Within LDA (VWN), Ti5MoRh4 (P4/mmm) is found to have a N(E) within ~0.2 eV of EF of 0.927 states/eV per atom.

Ni6PtGe4 (P3m1) (+4.5% shear strain between [11-20] and [0001]) was studied in r²SCAN, where its mean NN distance equals 2.365 Å, its minimum first-shell distance around Ni equals 2.269 Å and its longest Ni–neighbour distance in the first coordination sphere equals 3.200 Å.

Cs4Au2PAs (Amm2) was studied in GGA-PBEsol, where its mh* (harmonic average over directions) equals 0.757 m₀, its shear modulus (VRH average) equals 6.22 GPa, its modulus of elasticity (Hill average) equals 16.78 GPa, its ν (Hill average) equals 0.349 and its longitudinal wave velocity of the polycrystalline aggregate equals 2.076 km s⁻¹.

InGeSb (Cm) was studied in optB86b-vdW, where its N(E) within ~0.2 eV of EF equals 0.401 states/eV per atom.

TiNi5 (P63/mmc) was studied in DFT-LDA, where its N(E) within ~0.4 eV of EF equals 1.301 states/eV per atom.

Within PBEsol+DMFT, MgMnCoPt (P-42m) is found to have a largest lasting magnetic moment of any d shell in the paramagnetic regime of 3.700 μB and a largest equal-time local magnetic moment of any d shell of 3.825 μB.

Li10SiP2Se12 (P42mc) (-0.5% uniaxial strain along [100]) was studied in GGA-PBEsol (remark: doubtful), where its mh* (harmonic average over directions) equals 1.768 m₀.

Within r²SCAN, Mo3Al2C (P4132) (-0.8% uniaxial strain along [111]) is found to have a mean atomic volume of 13.4 A^3/atom.

Within GGA-PBEsol, Cu2HgSiS4 (I-42m) (at 8 GPa) is found to have a mean atomic volume of 17.4 A^3/atom.

C4H7BrINS2 (Cc) was studied in rVV10, where its mean atomic volume equals 13.9 A^3/atom. When it is measured, the volume is 14.56 Å³/atom (293 K, diffraction).

Within SevenNet-l3i5 (machine-learned potential), NbRu5CoAl5 (I-4m2) is found to have a bulk modulus of 212 GPa.

Within HSE, Mg2Y3Sn (P-3m1) (+2.4% biaxial strain in the (0001) plane, other dimensions held) is found to have a N(E) within ~0.2 eV of EF of 0.469 states/eV per atom.

Cu2Ge3 (P63/mmc) was studied in PET-OMAD-S (machine-learned potential), where its bulk modulus equals 100 GPa.

Ba3Ta2CrO9 (P-3m1) (+2% uniaxial strain along [0001]) was studied in r²SCAN, where its length of lattice vector a equals 5.697 Å, its lattice parameter c equals 7.162 Å, its ρ_calc equals 8.001 g cm⁻³, its mean NN distance equals 2.178 Å, its minimum first-shell distance around Cr equals 2.047 Å and its longest Cr–neighbour distance in the first coordination sphere equals 2.047 Å.

Within DFT-LDA, C49 ZrSi2 is found to have a N(E) within ~0.2 eV of EF of 0.261 states/eV per atom.

Within M11, Ru2Ge3 (R-3c) (remark: doubtful) is found to have a calculated bandgap energy of 5.20 eV. Measurements on Ru2Ge3 (tetragonal (high-temperature), P-4c2) find a band gap of 0.34 eV (high-temperature phase, from resistivity, resistivity vs temperature).

Within r²SCAN, Rh2Co8Ni (C2/m) is found to have a formation energy of 0.00 eV per atom.

Within GGA-PBEsol, LiIn3Sb2Te2 (P-4m2) is found to have a wavenumber of the lowest-lying optical phonon at the Brillouin zone centre (negative if imaginary) of 33.10 cm⁻¹.

Within PBEsol+D3, PbMg5Se4Te2 (P3m1) is found to have a calculated lowest direct band-gap energy E_dir of 1.512 eV.

Within r²SCAN, IrCo4Al5 (P4/mmm) is found to have a formation energy of -0.64 eV per atom.

Within HSE, Ta3V3N10 (Amm2) is found to have a calculated bandgap energy of 1.35 eV.

Nb2Ir2GaBi (I-42d) was studied in r2SCAN+rVV10, where its mean atomic volume equals 19.4 A^3/atom.

LaFCl2 (R3m) (at 2 GPa) was studied in rev-vdW-DF2, where its electron effective mass equals 1.35 m₀.

Within r2SCAN+rVV10, GeBi2Te4 (R3m) (R3m order with 20% unlike pairs) is found to have a mean atomic volume of 32.7 A^3/atom. Experimentally, GeBi2Te4 (R-3m) has a volume of 29.61 Å³/atom (diffraction).